At the r²SCAN+rVV10 level, BeBiCl₅ (No. 12) shows an enthalpy of formation of -1.35 eV per atom.
According to r2SCAN meta-GGA, BiFeO₃ (BFO) (No. 8) has an enthalpy of formation of -1.48 eV per atom.
At the r2SCAN meta-GGA level, Ga₅IrBa₅ (No. 187) shows an enthalpy of formation of -0.37 eV per atom.
As measured, CsI (Pm-3m) has a formation enthalpy of -351 kJ/mol (298 K, thermochemical tables). At the r2SCAN meta-GGA level, CsI (caesium iodide) (No. 194) shows an enthalpy of formation of -1.71 eV per atom.
At the r2SCAN meta-GGA level, Sc3Ni7Si5 (Fmm2) shows an enthalpy of formation of -0.70 eV per atom.
At the r²SCAN+U level, K2Mn3V2O9 (P-3m1) shows an enthalpy of formation of -2.20 eV per atom.
At the r²SCAN+rVV10 level, Hf₈B₂As₂Te₅ (No. 166) shows an enthalpy of formation of -0.91 eV per atom.
According to r2SCAN meta-GGA, Ba2MnTeO6 (Fm-3m) has an enthalpy of formation of -2.32 eV per atom.
At the r²SCAN+U level, V₃Fe₃O₁₀ (No. 1) shows an enthalpy of formation of -2.10 eV per atom.
According to r2SCAN meta-GGA, VInO₃ (No. 59) has an enthalpy of formation of -2.09 eV per atom.
At the DFT (PBE) level, ScGdSi₂ (No. 31) shows an enthalpy of formation of -0.80 eV per atom.
At the r2SCAN meta-GGA level, CrVAsO6 (P42nm) shows an enthalpy of formation of -2.09 eV per atom.
At the r2SCAN meta-GGA level, NaFe2Ni3 (P6/mmm) shows an enthalpy of formation of 0.20 eV per atom.
At the r2SCAN meta-GGA level, ReBa₂NaO₆ (No. 225) shows an enthalpy of formation of -2.56 eV per atom.
According to r2SCAN meta-GGA, As₂P₂Te (No. 4) has an enthalpy of formation of 0.03 eV per atom.
According to r²SCAN+rVV10, ZrPrSb (No. 139) has an enthalpy of formation of -0.95 eV per atom.
When Mn3Si (Fm-3m) is measured, the formation enthalpy is -137 kJ/mol (298 K). At the DFT (PBE) level, Mn₃Si (trimanganese silicide) (No. 194) shows an enthalpy of formation of -0.23 eV per atom.
According to r²SCAN+rVV10, Rb3Bi2Br9 (P1) has an enthalpy of formation of -1.34 eV per atom.
At the r2SCAN meta-GGA level, BaAgO2 (Cmcm) shows an enthalpy of formation of -1.57 eV per atom.
At the r²SCAN+U+rVV10 level, Fe₂OCl₄·4H₂O (No. 111) shows an enthalpy of formation of -1.11 eV per atom.
At the r2SCAN meta-GGA level, CeBeN2 (Cmcm) shows an enthalpy of formation of -1.42 eV per atom.
According to vdW-DF-cx, Tl₃SeF (No. 148) has an enthalpy of formation of -0.79 eV per atom.
At the DFT (PBE) level, 1T-tantalum(IV) selenide shows an enthalpy of formation of -0.80 eV per atom.
According to r2SCAN meta-GGA, Ce3TlN (Pm-3m) has an enthalpy of formation of -0.95 eV per atom.